MgSeO$_{4}$ (#82), -1.5% (001) biaxial strain
functional: PBE0+SOC
theoretical electronic band gap: 7.05 eV

GaAlAsSb (#160)
functional: r2SCAN
remark: doubtful: the gap is so narrow that the bands may be crossed or inverted
theoretical electronic band gap: 0.09 eV

Ta$_{3}$Ru$_{4}$Al (#65)
functional: HSE12
theoretical electronic band gap: 0.00 eV

InAlP$_{2}$ (#156)
functional: M08-SO
theoretical electronic band gap: 3.95 eV
measured: In0.5Al0.5P (zincblende random alloy, F-43m): smallest direct gap = 2.6 eV (film, low-temperature optical absorption)